Computed values

Hf3ZrC4 [R-3m, no. 166], Mo-for-Hf substitution (site 2 of 2), 1-in-12 replacement / MACE-MPA-0 (machine-learned potential) / substitution energy E_sub 2.29 eV
fcc Al, (110) surface, film 11.4 angstroms in thickness / PBEsol / work function Φ 4.18 eV [experiment: work function = 4.28 eV (fcc, (110) face)]
InGaSeTe [Cm, no. 8], nanosheet, 1-layer / optB88-vdW (remark: doubtful) / hole effective mass (harmonic mean over directions) 0.224 mₑ
wurtzite SiC, (10-10) surface, 13.3 Å layer with hydrogen surface passivation / PBEsol / ionization energy 4.92 eV
CuZnAsBr [R3m, no. 160], nanosheet, 1-layer / r2SCAN (remark: doubtful) / work function Φ 5.20 eV
SiO2 [C2, no. 5], Al-for-Si substitution (site 3 of 3), 1-in-8 replacement / PBE / lattice parameter a 7.656 Å / b-axis length 12.32 Å / length of lattice vector c 5.043 Å / avg. dopant–NN distance (4 neighbors) 1.756 Å / relative variation of the volume per atom 3.177 %
PtNiAl2 [I4/mmm], Pd substituting for Pt, 1 in 8 / r2SCAN+SOC (remark: doubtful: it includes the strain energy of another functional's geometry) / substitution energy E_sub 0.40 eV
TaSiC2 [R3m, no. 160], (11-20) surface, film 9.6 angstroms in thickness / r2SCAN / E_surf 1.93 J m-2
Co [Fm-3m, no. 225] / LDA / total magnetic moment per atom 1.57 μB/atom [experiment: saturation moment per atom = 1.751 μB (fcc, extrapolated from measurements above the hcp-fcc transformation)]
In4PAs2Sb [Pmm2, no. 25], neutral antisite Sb on the P sublattice, supercell size: 32 atoms / PBEsol / average outward displacement of the defect's nearest neighbors 0.196 Å / largest displacement of a host atom 0.200 Å
ZrSSe [Imma, no. 74], (110) surface, film 10.7 angstroms in thickness / SCAN (remark: doubtful: it includes the strain energy of another functional's geometry) / E_surf 0.52 J m-2
MgSn2O3 [P21/m], (010) surface, 4.0 Å film / PBE / conduction band minimum below the vacuum level 2.40 eV